When InGa2AlO6 (Cm) (+0.8% biaxial strain in the (001) plane) is calculated with SevenNet-l3i5 (machine-learned potential), the volume is 11.7 Å³ per atom. We ran r2SCAN meta-GGA on RuGa$_{3}$ (P4$_{2}$/mnm) and found that its formation energy is -0.40 eV per atom. When GeSSe (P3m1) is calculated with r2SCAN+D3(BJ), the elastic constant C33 is 32.35 GPa and the elastic constant C44 is 9.63 GPa. We ran MACE-MPA-0 (machine-learned potential) on inverse perovskite Sc$_{3}$AlN (on the lattice of Sc3InN) and found that its shear modulus (Hill average) is 72.48 GPa, its Young's modulus (Hill average) is 170.0 GPa, its elastic constant C11 is 158.4 GPa, its elastic constant C12 is 50.73 GPa, its elastic constant C44 is 88.45 GPa and its Poisson's ratio (Hill average) is 0.173. When unstrained Sc3AlN (cubic, Pm-3m) is measured, the Young's modulus is 249 GPa. When Bi4SSeTe4 (C2/m) (at 4 GPa) is calculated with PBE+D3(BJ), the lattice constant a is 19.19 Å, the lattice constant b is 4.180 Å, the lattice constant c is 7.237 Å, the density is 8.403 g/cm³, the mean distance to the nearest neighbour is 2.977 Å and the shortest distance from S to its first shell of neighbours is 2.950 Å. When SnS$_{2}$ (I$\bar{4}$2d) is calculated with GGA-PBE, the lowest optical phonon at the zone centre (negative if imaginary) is 64.88 cm⁻¹ and the mean electronic relative permittivity is 5.215. In the lab, SnS2 (P-3m1) shows an electronic permittivity of 5.7 (along c). We ran HSE06 hybrid DFT on ordered Ge$_{1.5}$Si$_{1.5}$N$_{4}$ (R$\bar{3}$m) and found that its theoretical band gap is 3.83 eV. We ran GGA-PBE on Li$_{7}$NbO$_{6}$ (R3) (+3% biaxial strain in the (10-10) plane, other dimensions held) and found that its theoretical smallest direct gap is 3.879 eV. We ran GGA-PBE on 2H-Ag and found that its volume is 17.9 Å³ per atom. Experimentally, it has a volume of 17.81 Å³/atom (diffraction). We ran PBE+D3 on NaLaPI (P4/mmm) (remark: doubtful: the gap is so narrow that the bands may be crossed or inverted) and found that its theoretical band gap is 0.04 eV. We ran RPBE on Ca$_{2}$TiMnO$_{6}$ (P4/mmm) (remark: not the ground state) and found that its net magnetic moment is 0.30 μB per atom. When CdI4Pb (P3m1, #156) is calculated with PBEsol+D3, the volume is 36.7 Å³ per atom. We ran GGA-PBEsol on AgLiO (Pmmm) (at 2.5 GPa) and found that its density is 6.373 g/cm³, its mean distance to the nearest neighbour is 2.042 Å and its mean distance from the Li site to its 2 nearest neighbours is 2.034 Å. When ordered Sn$_{0.2}$Si$_{0.8}$C (R3m) (at 9 GPa) is calculated with GGA-PBE, the lattice constant a is 3.147 Å, the lattice constant c is 38.87 Å, the density is 4.351 g/cm³, the mean distance to the nearest neighbour is 1.885 Å, the shortest distance from C to its first shell of neighbours is 1.826 Å and the longest distance from C to its first shell of neighbours is 2.042 Å. We ran WC on Bi$_{2}$AlFeO$_{6}$ (Cm) (on the lattice of Bi2RuFeO6) and found that its largest spin moment on one atom is 3.735 μB. We ran r2SCAN meta-GGA on HfMnZn (Ama2) and found that its net magnetic moment is 0.88 μB per atom. When Sr$_{2}$ZrSnO$_{6}$ (P4/mmm) is calculated with SevenNet-0 (machine-learned potential), the volume is 14.4 Å³ per atom. We ran HSE06 hybrid DFT on GeTiO$_{3}$ (R$\bar{3}$) and found that its theoretical smallest direct gap is 2.513 eV. When Hf$_{3}$MoSi$_{4}$ (Pm) is calculated with r2SCAN meta-GGA (remark: doubtful: it includes the strain energy of another functional's geometry), the formation energy is -0.66 eV per atom. We ran GGA-PBEsol on IrCoNi$_{2}$Si$_{4}$ (Pm) and found that its mean distance from the Co site to its 10 nearest neighbours is 2.488 Å. We ran r2SCAN meta-GGA on K4SbTaO6 (P3) and found that its mean electron effective mass is 1.32 electron masses. We ran GGA-PBEsol on cubic Si$_{3}$N$_{4}$ (+2.4% biaxial strain in the (001) plane, other dimensions held) and found that its mean electron effective mass is 0.38 electron masses. Measurements on Si3N4 (amorphous) find an electron mass of 0.5 m_e (film, approximate value). We ran MACE-MPA-0+D3(BJ) (machine-learned potential) on LuNbO4 (P-4m2) (remark: without LO-TO splitting) and found that its highest zone-center phonon frequency is 647 cm⁻¹. We ran GGA-PBE on MoNbCN (R3m) and found that its density of states within about 0.2 eV of the Fermi level is 0.391 states/eV per atom and its mean Fermi velocity is 5.247 10⁵ m/s.